PBE+D3(BJ) predicts that In2Ga2SSe3 (P3m1) (remark: doubtful) has an average ε∞ of 7.931. PBE predicts that Sn2GePb (Pmm2, #25) has an electronic density of states near the Fermi level (within about 0.2 eV) of 0.161 states/eV per atom, an average Fermi velocity of 5.964 10⁵ m/s, a polycrystalline shear modulus in the Voigt-Reuss-Hill approximation of 18.68 GPa, a polycrystalline Young's modulus (Hill) of 47.44 GPa, a ν (Hill average) of 0.270 and a polycrystalline longitudinal sound velocity of 3.118 km s⁻¹. HSE06@PBE gives gallium arsenide (R-3m, #166) a calculated VBM–CBM gap of 0.73 eV. Experimentally, GaAs (cubic, F-43m) has a band gap of 1.4 eV (298 K). PET-OMat-S (machine-learned potential) gives BaAl2SnO6 (P4/mmm, #123) (at 1.5 GPa) a V/N of 11.0 Å3/atom. rev-vdW-DF2 gives ZrMoS4 (P2/m, #10) a density ρ of 4.510 g/cm³, an avg. NN distance rNN of 2.466 angstrom, a lattice constant a of 5.776 angstrom, a b lattice parameter of 3.400 angstrom, a c lattice constant of 5.913 angstrom and a β (conventional cell) of 90.23 degrees. PBEsol gives WMo2 (P-3m1, #164) (+3.6% biaxial strain in the (0001) plane, other dimensions held) a calculated VBM–CBM gap of 0.00 eV. MACE-MPA-0 (machine-learned potential) predicts that Na4OsN2S (P4/mmm, #123) has an enthalpy of formation of -0.32 eV atom⁻¹. MACE-MPA-0 (machine-learned potential) gives Pd8In3Sn (P-6m2, #187) a polycrystalline shear modulus in the Voigt-Reuss-Hill approximation of 24.24 GPa, a polycrystalline Young's modulus (Hill) of 68.13 GPa, a C11 of 178.8 GPa, a C12 of 135.6 GPa, a C13 of 64.44 GPa and a C33 of 198.0 GPa. PBEsol predicts that In3GaN4 (P3m1, #156) has a bulk modulus B of 144 GPa. PET-OMat-S (machine-learned potential) gives Te (C2/m) (remark: doubtful: it relaxed to a cell whose proportions differ from the given one's by over 8%) a V/N of 33.6 Å3/atom. Measurements on Te (P3121) find a volume of 34.00 Å³/atom (diffraction). LAK predicts that TaTi3Si4 (Pmmm, #47) (+4.5% biaxial strain in the (001) plane) has a calculated VBM–CBM gap of 0.00 eV. PBEsol predicts that Hg3SeTe2 (Imm2, #44) (on the lattice of Cd3SeTe2) has a bulk modulus B of 49 GPa. PBE predicts that lutetium oxychloride (P4/nmm, #129) (remark: without LO-TO splitting) has a highest optical phonon frequency at Γ of 573 cm⁻¹. MACE-MPA-0 (machine-learned potential) gives Ba2AgSb (Fm-3m, #225) (+0.5% biaxial strain in the (110) plane) an elastic strain energy of 0.295 meV/atom and an average in-plane stress (tensile positive) of 0.251 GPa. PBEsol predicts that SiGe3 (P-4m2) has a frequency of the lowest Γ-point optical mode (negative values denote imaginary frequencies) of 80.49 cm⁻¹. optB88-vdW predicts that TaMoS4 (P-6m2) (+1% biaxial strain in the (0001) plane) has an electronic density of states near the Fermi level (within about 0.2 eV) of 0.402 states/eV per atom.